Simulation summary

formula & space group & system & theory & remark & result & measured \\
\hline
CdPb2Se4Zn & Pm & at 2 GPa & hybrid DFT (HSE06) & - & longest Zn bond length in the first coordination shell 2.489 Å; volume change -7.115 % & - \\
Sb8Ti3Y5 & R-3m & - & PBEsol+DMFT & - & largest lasting magnetic moment of any d shell in the paramagnetic regime 0.441 Bohr magnetons; largest equal-time local magnetic moment of any d shell 1.645 Bohr magnetons; mass enhancement factor 1.323 & - \\
C8H10INO & P-1 & - & rVV10 & - & lowest zone-center optical phonon frequency (negative if imaginary) 46.32 cm-1 & - \\
BiIn2S & P4/mmm & - & DFT (PBEsol) & - & lowest zone-center optical phonon frequency (negative if imaginary) -78.65 cm-1 & - \\
As3CuGe2 & Cc & at 1.5 GPa & hybrid DFT (HSE06) & - & calculated E_g 0.24 eV & - \\
C6H4ClNO2 & P-1 & at 1.5 GPa & HSE06+D3 & - & unit cell dimension a 3.640 Å; unit-cell parameter b 5.624 Å; cell parameter along the c axis 14.33 Å; D_calc 1.830 g/cm^3; ⟨d_NN⟩ 1.194 Å & C6H4ClNO2 (P-1): a = 3.741, b = 5.761, c = 14.737 Å (single crystal, 90 K, single-crystal X-ray diffraction, on the paper's own axes) \\
B19 PdTi & Pmma & +1% uniaxial strain along [001] & rev-vdW-DF2 & - & average DOS within approximately ±0.2 eV of the Fermi level 1.129 states/eV per atom; Fermi velocity averaged over the Fermi surface 3.019 10⁵ m/s & - \\
Al4AsP3 & R3m & - & hybrid DFT (HSE06) & - & calculated E_g 2.02 eV & - \\
Ag2Ca2PbSn3 & Cm & at 0.5 GPa & PBEsol+D3(BJ) & - & average DOS within approximately ±0.2 eV of the Fermi level 0.327 states/eV per atom & - \\
FeIS2 & C2/m & +3% biaxial strain in the (001) plane & DFT (PBEsol) & - & volume 20.2 A^3/atom & - \\
BaCaNi2Si2 & P4mm & - & MACE-MPA-0 (machine-learned potential) & doubtful: it relaxed to a cell whose proportions differ from the given one's by over 8% & isotropic shear modulus μ (Hill approximation) 23.61 GPa; Young's modulus (Voigt–Reuss–Hill average) 57.64 GPa; elastic stiffness coefficient c11 106.3 GPa; elastic stiffness coefficient c12 5.13 GPa; elastic stiffness coefficient c13 21.56 GPa; elastic stiffness coefficient c33 33.95 GPa & - \\
C6H8O4 & P-1 & - & SevenNet-0+D3(BJ) (machine-learned potential) & - & ΔH_f -0.52 eV atom⁻¹ & - \\
BBr3 & P63/m & at 8 GPa & HSE06+D3 & - & calculated E_g 4.11 eV & - \\
Rb4Sb4TiZr & I222 & - & DD-RSH-CAM & - & calculated E_g 0.86 eV & - \\
MnFe6Al5 & Cmmm & - & DFT (PBEsol) & - & unit cell dimension a 4.000 Å; unit-cell parameter b 12.00 Å; cell parameter along the c axis 5.651 Å; D_calc 6.429 g/cm^3; ⟨d_NN⟩ 2.429 Å & - \\
BiNaS2 & Cmmm & - & PET-MAD-S 1.6+D3(BJ) (machine-learned potential) & - & ΔH_f -0.97 eV atom⁻¹ & - \\